Computed values

Task: estimate the MACE-MPA-0 (machine-learned potential) result for RuAl3 (space group P63/mmc) (-1% biaxial strain in the (11-20) plane).
Answer: volume 15.1 Å³ per atom

Q: What does LDA give for K2N2Cl (space group C2/m) (+2.25% uniaxial strain along [100])?
A: The volume is 21.1 Å³ per atom.

Q: What does r²SCAN give for Nb2AlN (space group P63/mmc) (+1.2% biaxial strain in the (10-10) plane)?
A: The volume is 14.1 Å³ per atom.

Q: What does r²SCAN give for Ba2PtNi3 (space group R-3m, No. 166) (under uniaxial strain of +2% in the [0001] direction)?
A: The volume is 18.8 Å³ per atom.

Q: What does Stillinger-Weber (force field) give for CdZnSSe (space group P63mc, No. 186)?
A: The volume is 23.8 Å³ per atom.

Task: estimate the rVV10 result for La4PdCuZn2 (space group P-6m2, No. 187).
Answer: volume 27.5 Å³ per atom

Q: What does r²SCAN give for Pb2CGe (space group R3m, No. 160) (under uniaxial strain of +0.75% in the [0001] direction)?
A: The volume is 25.3 Å³ per atom.

Task: estimate the rev-vdW-DF2 result for C2HgN2 (space group I-42d) (at 6 GPa).
Answer: volume 15.9 Å³ per atom
As measured, C2HgN2 (I-42d) at ambient pressure has a volume of 20.90 Å³/atom (diffraction).

Q: What does PET-OMAD-S (machine-learned potential) give for VHfCN (space group R3m, No. 160)?
A: The volume is 10.2 Å³ per atom.

Q: What does GGA-PBEsol give for CaNi5Se6 (space group C2/m, No. 12)?
A: The volume is 16.7 Å³ per atom.

Q: What does r²SCAN give for Ti2TaMoC3 (space group P-1) (-0.5% biaxial strain in the (010) plane)?
A: The volume is 11.7 Å³ per atom.

Task: estimate the PET-MAD-S 1.6 (machine-learned potential) result for Ca2N2Br (space group C2/c, No. 15) (+0.5% isotropic strain within the (010) plane).
Answer: volume 18.3 Å³ per atom

Q: What does MS0 give for Pd2AgSb (space group P4/mmm, No. 123)?
A: The volume is 16.7 Å³ per atom.

Q: What does r²SCAN give for InZr3Bi5 (space group P6/mmm)?
A: The volume is 32.1 Å³ per atom.

Q: What does GGA-PBEsol give for platinum (Pt) (space group R-3m, No. 166)?
A: The volume is 15.1 Å³ per atom.
As measured, Pt (Fm-3m) has a volume of 15.08 Å³/atom (diffraction).

Task: estimate the CHGNet 0.3.0+D3(BJ) (machine-learned potential) result for GePBr (space group P63mc, No. 186) (external pressure of 2 GPa).
Answer: volume 21.8 Å³ per atom